First-principles data

crystal; space group; case; method; remark; result; measured
PZT 50/50 (Pb₂ZrTiO₆); P4mm; -; DFT (PBE); -; volume 14.2 Å³/atom; -
In₄S₅Se; C2; -; SevenNet-l3i5 (machine-learned potential); -; bulk modulus 68 GPa; -
Heusler TiFe2Sn; Fm-3m; (110) surface, 6.3 Å film; WC; doubtful; density of states within about 0.2 eV of the Fermi level 1.390 states/eV per atom; -
Al2PAs; Cm; (010) surface, 7.9 Å film; r2SCAN meta-GGA; doubtful: it includes the strain energy of another functional's geometry; surface energy 0.92 J/m2; -
ScIn₂GaO₆; P6̄m2; -; DFT (PBE); -; volume 12.6 Å³/atom; -
Si₈C₇Ge; Pm; P_Si (site 8 of 8), 12.5% P doping; PBE+D3(BJ); doubtful; density of states within about 0.4 eV of the Fermi level 0.172 states/eV per atom; -
InGa2N3; P63mc; Mg substituting for Ga (site 2 of 2), 1 in 12; DFT (PBEsol); -; substitution energy 0.80 eV; -
Ga₃PAs₂ (101̄0) surface; P6₃mc; 3.4 Å thick; DFT (PBEsol); -; electron affinity 3.54 eV; -
NaBeSb; P6₃/mmc; B_Be, -1.6% biaxial strain in the (0001) plane, 1/8 doping; r2SCAN meta-GGA; doubtful; net spin moment of the cell 0.997 μB; -
LaNi₂Ge₂; I4/mmm; neutral V_La, 25-atom cell, μi = μi(pure element); SevenNet-l3i5 (machine-learned potential); -; defect formation energy 3.77 eV; -
MgZnO₂; R3̄m; -; DFT (PBE); doubtful: it includes the strain energy of another functional's geometry; energy of formation -2.07 eV/atom; -
BaCu₂As₂ (100) surface; I4/mmm; 8.4 Å thick; rev-vdW-DF2; doubtful: it includes the strain energy of another functional's geometry; surface energy 0.77 J/m2; -
ε-Ti2N; P42/mnm; neutral N interstitial, 24-atom cell, Ti-rich; r2SCAN meta-GGA; -; defect formation energy 2.69 eV; -
1T-Sc2CCl2; P-3m1; sheet, 3 layers; r2SCAN+rVV10; -; cleavage energy 0.25 J/m2; -
CsKRb₂I₂Br₂; I4̄m2; -; vdW-DF; -; mean electron mass 0.36 m_e; -
Bi₄S₃Se₃; Pm; -; rVV10; -; energy of formation -0.43 eV/atom; -
NbMoS₄; P6̄m2; Ti_Nb, 1 in every 4 substituted; PBE+D3(BJ); -; "lattice constant a 3.222 Å; lattice constant c 11.95 Å; mean distance from the doped site to its 6 nearest neighbours 2.423 Å; change in volume per atom -0.165 %"; -
InAl₅N₆; Cm; -; DFT (PBEsol); -; "theoretical widest gap near the Fermi level 2.452 eV; theoretical gap between filled and empty levels 2.452 eV"; -
BaSrBiCl; P4/mmm; neutral V_Bi, 32-atom cell, μi = μi(pure element); DFT (PBEsol); -; defect formation energy 2.38 eV; -
alpha-germanium monotelluride (112̄0) surface; -; 12.5 Å thick; optB88-vdW; -; ionization energy 4.68 eV; -
Cu2O; Pn-3m; (111) surface, 7.4 Å film; DFT (PBE); -; ionization energy 4.87 eV; ionisation energy 5.78 eV ((111) face, 90 K, 6 eV laser photoemission)
Ta₃CN₂ (010) surface; Amm2; 18.5 Å thick; DFT (PBE); -; surface energy 3.03 J/m2; -
Pb₅S₄Se; C2/m; -; MACE-MPA-0 (machine-learned potential); -; bulk modulus 48 GPa; -
ThPd2H2; P6/mmm; (11-20) surface, 6.9 Å film; DFT (PBEsol); -; work function 3.75 eV; -
HfZrO4; Pc; (010) surface, 5.0 Å film; HSE06@PBE; -; theoretical smallest direct gap 5.300 eV; -
AuAg₂ (0001) surface; P3̄m1; 21.7 Å thick; DFT (PBEsol); -; density of states within about 0.2 eV of the Fermi level 0.300 states/eV per atom; -
TiNbSi2; Cmmm; (010) surface, 9.0 Å film; WC; -; density of states within about 0.2 eV of the Fermi level 0.676 states/eV per atom; -
Ga₁₂Te₉SeS₂; P31m; -; PBE+D3(BJ); doubtful; mean electron mass 0.15 m_e; -
GeSiP₂; Cm; 2D sheet, layer count 2; HSE06@PBE; -; theoretical band gap 1.26 eV; -
Pd3In; Pm-3m; -; DFT (PBE); -; volume 16.6 Å³/atom; -
Sb₄Se₃Te₃; Pm; -; MACE-MPA-0+D3(BJ) (machine-learned potential); -; "shear modulus (Hill average) 17.14 GPa; Young's modulus (Hill average) 44.51 GPa; Poisson's ratio (Hill average) 0.298"; -
WMo₂S₃Se₃; Cm; -; PBE+D3(BJ); -; "lattice constant a 12.46 Å; lattice constant b 3.217 Å; lattice constant c 9.653 Å; density 7.102 g/cm³; mean distance to the nearest neighbour 2.444 Å; β of the conventional cell 121.1 °"; -